Computed values

Calculations on CuInSe2 (space group R-3m) with r2SCAN (remark: without LO-TO splitting) yield a highest zone-center phonon frequency of 171 cm⁻¹. In experiments on CuInSe2 (I-42d), the highest zone-centre phonon is 212 cm⁻¹ (unpolarised far-infrared reflectivity). Calculations on PbLa2Se3 (space group P-3m1, #164) with SevenNet-0 (machine-learned potential) (remark: without LO-TO splitting) yield a highest zone-center phonon frequency of 152 cm⁻¹. Calculations on Hf2WSi2Ge (space group Cmmm, #65) with HSE06 (remark: without LO-TO splitting) yield a highest zone-center phonon frequency of 357 cm⁻¹. With SevenNet-0 (machine-learned potential), we obtain for Cd3Hg4Se2Te5 (space group R3m, #160) (remark: without LO-TO splitting) a highest zone-center phonon frequency of 163 cm⁻¹. Calculations on ordered PbSr0.5Ca0.5Se2 (space group P2/m, #10) with PET-MAD-S 1.6 (machine-learned potential) (remark: without LO-TO splitting) yield a highest zone-center phonon frequency of 182 cm⁻¹. Calculations on AlTa2Nb4 (space group C2/m, #12) with PET-OMat-S (machine-learned potential) (remark: without LO-TO splitting) yield a highest zone-center phonon frequency of 282 cm⁻¹. Calculations on BaSbAs (space group P21/m, #11) with MACE-MPA-0 (machine-learned potential) (remark: without LO-TO splitting) yield a highest zone-center phonon frequency of 149 cm⁻¹. Calculations on Co2NiCu2 (space group C2/m, #12) with PET-OMat-S (machine-learned potential) (remark: without LO-TO splitting) yield a highest zone-center phonon frequency of 268 cm⁻¹. Calculations on ordered Sr0.5Ca0.5InAlTe4 (space group P422, #89) with PBEsol (remark: without LO-TO splitting) yield a highest zone-center phonon frequency of 320 cm⁻¹. With PET-OMat-S (machine-learned potential), we obtain for In3P2As (space group I4/mmm) (remark: without LO-TO splitting) a highest zone-center phonon frequency of 210 cm⁻¹. Calculations on ZnPbTe2 (space group P4/mmm, #123) with optB88-vdW (remark: without LO-TO splitting) yield a highest zone-center phonon frequency of 121 cm⁻¹. With MACE-MPA-0 (machine-learned potential), we obtain for V3W5 (space group Im-3m) (remark: without LO-TO splitting) a highest zone-center phonon frequency of 284 cm⁻¹. Calculations on Ca3Al3Sn2SbO14 (space group P321, #150) with MACE-MPA-0 (machine-learned potential) (remark: without LO-TO splitting) yield a highest zone-center phonon frequency of 764 cm⁻¹. With PET-MAD-S 1.6 (machine-learned potential), we obtain for NaYPo2 (space group R-3m, #166) (remark: without LO-TO splitting) a highest zone-center phonon frequency of 170 cm⁻¹. With MACE-MPA-0 (machine-learned potential), we obtain for Ag2GeS2Te (space group Cmc21, #36) (remark: without LO-TO splitting) a highest zone-center phonon frequency of 345 cm⁻¹. Calculations on NaAg3C4N4S4 (space group P1, #1) with PET-OMAD-S (machine-learned potential) (remark: without LO-TO splitting) yield a highest zone-center phonon frequency of 2147 cm⁻¹. Calculations on Mg3Pb5S8 (space group R3m, #160) with MACE-MPA-0 (machine-learned potential) (remark: without LO-TO splitting) yield a highest zone-center phonon frequency of 295 cm⁻¹. With PET-OMAD-S (machine-learned potential), we obtain for ordered In1.25Al0.75NSb (space group R3m, #160) (remark: without LO-TO splitting) a highest zone-center phonon frequency of 740 cm⁻¹. With SevenNet-0 (machine-learned potential), we obtain for Ca3SeTe2 (space group P-3m1) (remark: without LO-TO splitting) a highest zone-center phonon frequency of 198 cm⁻¹. Calculations on C6H16Al2Cl4N2 (space group P-1, #2) (under an applied pressure of 0.5 GPa) with rVV10 (remark: without LO-TO splitting) yield a highest zone-center phonon frequency of 3051 cm⁻¹. Calculations on Cu4Zn3 (space group I4/mmm, #139) with PBEsol (remark: without LO-TO splitting) yield a highest zone-center phonon frequency of 220 cm⁻¹. With PBEsol, we obtain for CaYSe2 (space group P4/mmm, #123) (remark: without LO-TO splitting) a highest zone-center phonon frequency of 236 cm⁻¹. With AM05, we obtain for ordered Mg0.5Zn0.5Se0.5Te0.5 (space group R3m, #160) (remark: without LO-TO splitting) a highest zone-center phonon frequency of 307 cm⁻¹. With SevenNet-0 (machine-learned potential), we obtain for Nb3Pd (space group Pm-3n, #223) (remark: without LO-TO splitting) a highest zone-center phonon frequency of 189 cm⁻¹. Calculations on CH3Cl (space group P21/c, #14) (under an applied pressure of 4 GPa) with HSE06+D3(BJ) (remark: without LO-TO splitting) yield a highest zone-center phonon frequency of 3243 cm⁻¹. With r2SCAN, we obtain for NbAs (space group I41md, #109) (remark: without LO-TO splitting) a highest zone-center phonon frequency of 268 cm⁻¹. Experimentally, NbAs (I41md) has a highest zone-centre phonon of 268 cm⁻¹ (at room temperature, by Raman spectroscopy, on a single crystal). Calculations on AlBN2 (space group P-4m2, #115) ((110)-plane biaxial strain: -1.5%) with PBEsol (remark: without LO-TO splitting) yield a highest zone-center phonon frequency of 1076 cm⁻¹. With PET-OMat-S+D3(BJ) (machine-learned potential), we obtain for C10H8Br2Fe (space group P21) (at 2 GPa) (remark: without LO-TO splitting) a highest zone-center phonon frequency of 3214 cm⁻¹. Experiment gives C10H8Br2Fe (P21) at ambient pressure a highest zone-centre phonon of 3110 cm⁻¹ (powder, 295 K, FTIR in KBr pellet). Calculations on C32H34N2O2S2 (space group P-1, #2) (under an applied pressure of 3 GPa) with r²SCAN+D3(BJ) (remark: without LO-TO splitting) yield a highest zone-center phonon frequency of 3261 cm⁻¹. Calculations on Ag4CuAuTa2Te8 (space group I-4m2) with PET-OMat-S (machine-learned potential) (remark: without LO-TO splitting) yield a highest zone-center phonon frequency of 200 cm⁻¹. With HSE06, we obtain for YAgPb (space group P63/mmc) (remark: without LO-TO splitting) a highest zone-center phonon frequency of 177 cm⁻¹. Calculations on CBr4N2S3 (space group Pna21, #33) (under an applied pressure of 3 GPa) with rVV10 (remark: without LO-TO splitting) yield a highest zone-center phonon frequency of 1299 cm⁻¹.